DFT results

compound  symmetry  system  method  remark  result  lab value
Sr$_5$Ga$_2$(100) surface  C2/c  film thickness 9.0 Å  HSE06  -  WF 2.41 eV  -
BaTaRhO$_6$(11$\bar{2}$0) surface  P312  film thickness 7.9 Å  r²SCAN  -  maximum site-projected spin moment 0.367 μB  -
NbRuCu(110) surface  I4mm  film thickness 6.8 Å  r²SCAN  -  avg. NN distance r$_{NN}$ 2.575 Å; slab thickness between the outermost nuclei 4.713 Å; minimum nearest-neighbour distance 2.482 Å  -
La$_4$RhPtTe$_2$  P2/m  neutral La-site vacancy (V$_{La}$) (next to 2 Pt, 1 Rh and 3 Te), 32-site supercell  r²SCAN  -  near-Fermi-level density of states (DOS, window half-width ≈ 0.4 eV) 0.601 states/eV per atom  -
MgGaAlO$_4$  C2/m  neutral O-site vacancy (V$_{O}$) (next to 1 Al, 1 Ga and 2 Mg), 42-site supercell  HISS  -  theoretical largest spacing between adjacent energy levels near the Fermi level 4.904 eV; theoretical energy separation between the highest filled and lowest empty states 4.904 eV  -
Sc$_3$Sb$_2$S  P$\bar{3}$m1  -  PBEsol  without LO-TO splitting  ω$_{max}$(Γ) 287 cm^-1  -
NbAsO$_5$(100) surface  P4/n  film thickness 13.2 Å  HSE06  -  avg. NN distance r$_{NN}$ 1.693 Å; slab thickness between the outermost nuclei 13.05 Å; minimum nearest-neighbour distance 1.598 Å  -
FeCo5B2  P21  -  r²SCAN  -  magnetic moment per atom 1.20 μB per atom  -
In$_6$Se$_5$S  P3m1  Zn incorporated on the In sublattice (Zn$_{In}$) (site 2 of 6), 1 of 18 replaced  SevenNet-0+D3(BJ) (machine-learned potential)  -  substitutional energy 0.42 eV  -
NbIrNi$_4$  F$\bar{4}$3m  -  r2SCAN+rVV10  -  near-Fermi-level density of states (DOS, window half-width ≈ 0.4 eV) 1.020 states/eV per atom  -
Zr2V3Cr  R-3m  Ta substituting for V, 1 in 12  r²SCAN  -  cell parameter a 5.359 Å; lattice parameter c 11.82 Å; average of the 12 shortest interatomic distances from the doping site 2.857 Å; volume change per atom 1.462 %  -
Ta3Nb4CN6  P3m1  -  WC  -  near-Fermi-level density of states (DOS, window half-width ≈ 0.4 eV) 0.273 states/eV per atom  -
ScNbO$_4$(110) surface  C2/c  film thickness 9.0 Å  r²SCAN  -  VBM depth below vacuum 6.28 eV  -
LaZn$_2$In  Pmma  Cd incorporated on the In sublattice (Cd$_{In}$), 1 of 8 replaced  r²SCAN  -  cell parameter a 5.373 Å; cell length b 4.277 Å; lattice parameter c 7.740 Å; average of the 4 shortest interatomic distances from the doping site 2.921 Å; volume change per atom -0.292 %  -
NbMoRuC  P$\bar{6}$m2  -  r²SCAN  -  cell parameter a 3.025 Å; lattice parameter c 13.44 Å  -
L12 VCo$_3$  -  Ni incorporated on the Co sublattice (Ni$_{Co}$), 1 of 24 replaced  PBEsol  -  substitutional energy -0.01 eV  -
Rb$_2$ZrCl$_4$Br$_2$(010) surface  C2/m  film thickness 7.2 Å  r2SCAN+SOC  -  surface energy 0.09 J/m^2  -
InSeO3F  P21/m  (010) surface, 10.2 Å film  PBEsol  -  VBM depth below vacuum 7.05 eV  -
TaMnPt$_2$  P4/mmm  neutral Mn-site vacancy (V$_{Mn}$), 32-atom cell, chemical potentials of the pure elements  r2SCAN+rVV10  -  formation enthalpy 2.36 eV  -
Ca$_3$CoMnO$_6$  R$\bar{3}$c  neutral Co-on-Mn antisite (Co$_{Mn}$), 44-atom cell, chemical potentials of the pure elements  r²SCAN  doubtful: the run may have ended in a false, metastable or unconverged electronic or spin state  formation enthalpy 2.24 eV  -
HfRuSb  F-43m  (110) surface, 4.4 Å film  r²SCAN  -  avg. NN distance r$_{NN}$ 2.503 Å; slab thickness between the outermost nuclei 2.462 Å; minimum nearest-neighbour distance 2.395 Å  -
ZrRh5P  P4/mmm  neutral H interstitial, 28-atom cell  HSE06  -  near-Fermi-level density of states (DOS, window half-width ≈ 0.4 eV) 0.467 states/eV per atom  -
Li$_2$CO$_3$  P6$_3$/mcm  neutral O self-interstitial (O$_{i}$), 36-site supercell  HSE06  -  maximum change in position of a host atom 0.713 Å  -
orthorhombic MgGeN2  Pna21  Ag substituting for Mg, 1 in 8  PBEsol  -  cell spin magnetic moment 0.982 μB; maximum site-projected spin moment 0.240 μB  -
MgScRhPd  F-43m  (110) surface, 11.2 Å film  optB86b-vdW  doubtful: it includes the strain energy of another functional's geometry  surface energy 1.60 J/m^2  -
K$_2$NaLiAg$_4$I$_8$  P222  -  LDA  doubtful: it includes the strain energy of another functional's geometry  ΔE$_f$ -0.94 eV per atom  -
MgPt$_6$Bi  P4/mmm  neutral Pt-site vacancy (V$_{Pt}$) (next to 4 Mg and 8 Pt), 32-atom cell, chemical potentials of the pure elements  PBEsol  -  formation enthalpy 1.92 eV  -
ScTi2Al4  I4/mmm  W substituting for Ti, 1 in 8  HSE06  -  substitutional energy 0.23 eV  -
SrCa2Te3  P-3m1  -  HSE12s+SOC  -  effective mass of electrons 0.34 m_0  -
MnFe2Si  Fm-3m  -  WC  -  near-Fermi-level density of states (DOS, window half-width ≈ 0.4 eV) 0.807 states/eV per atom; spin polarization near E$_F$ 85.24 %; maximum site-projected spin moment 2.346 μB  -
Ag2In  Pnma  (010) surface, 4.2 Å film  r²SCAN  -  WF 4.14 eV  -
YZnAsO(11$\bar{2}$0) surface  R$\bar{3}$m  film thickness 7.8 Å  HSE06  -  theoretical band gap 1.87 eV  bulk YZnAsO (P4/nmm): band gap = 1.9 eV (optical)